First-principles data

According to GGA-PBE, the (101) CoNiSi₄ surface (No. 123) (6.2 Å thin film) has a work function Φ of 4.99 eV.

According to r²SCAN, the (010) BaN₂ surface (No. 15) (4.4 Å thin film) has a work function Φ of 1.51 eV.

At the GGA-PBE level, the (110) Ti₂TaWN₂ surface (No. 99) (4.3 Å thin film) shows a work function Φ of 3.75 eV.

When LaTe3 (Cmcm) is measured, the work function is 4.7 eV (film, 20 nm, (010) face, Kelvin probe force microscopy immediately after exfoliation). At the PBE+D3(BJ) level, a 2D slab of LaTe₃ (No. 63) (1 layer thick) shows a work function Φ of 4.94 eV.

According to GGA-PBEsol, a 2D slab of Zr₂S₂TeSe (remark: doubtful) has a work function Φ of 5.11 eV.

At the GGA-PBE level, the (100) SrNi₂Ge₂ surface (No. 139) (4.2 Å thin film) shows a work function Φ of 3.64 eV.

At the GGA-PBEsol level, the (010) surface of HfZrNbN3 (Imm2) (4.5 Å film) shows a work function Φ of 2.85 eV.

In experiments on Ag (Fm-3m), the work function is 4.7 eV (clean surface). At the r²SCAN level, the (101̄1) Ag surface (No. 166) (7.4 Å thin film) shows a work function Φ of 4.39 eV.

At the GGA-PBE level, the (112̄0) TiMoNH surface (No. 160) (7.4 Å thin film) shows a work function Φ of 3.61 eV.

At the DFT-LDA level, a sheet of WMoTe4 (Pmn21) (2 layers) (remark: doubtful: the result may have an error that comes from the set-up or the analysis) shows a work function Φ of 4.68 eV.

At the r²SCAN level, the (111) L12 MnPt₃ surface (No. 221) (20.1 Å thin film) shows a work function Φ of 5.17 eV.

At the rev-vdW-DF2 level, the (100) IrAgSi₂ surface (No. 31) (3.6 Å thin film) (remark: doubtful) shows a work function Φ of 4.45 eV.

At the GGA-PBEsol level, the (001) surface of CoNi2Si6 (Immm) (22.7 Å film) shows a work function Φ of 4.87 eV.

According to DFT-LDA, a 2D slab of Bi₃Se₄ (No. 166) (1 layer thick) has a work function Φ of 4.76 eV.

At the RPBE level, a (110) film of PtNiZn2 (about 9 Å thick ({101} on the underlying tetragonal axes), with Co for the outermost Ni) (remark: doubtful) shows a work function Φ of 4.01 eV.

According to HSE03, the (010) surface of TiTa2NbO8 (Imm2) (10.3 Å film) (remark: doubtful: this k-mesh is coarse for a metal) has a work function Φ of 3.55 eV.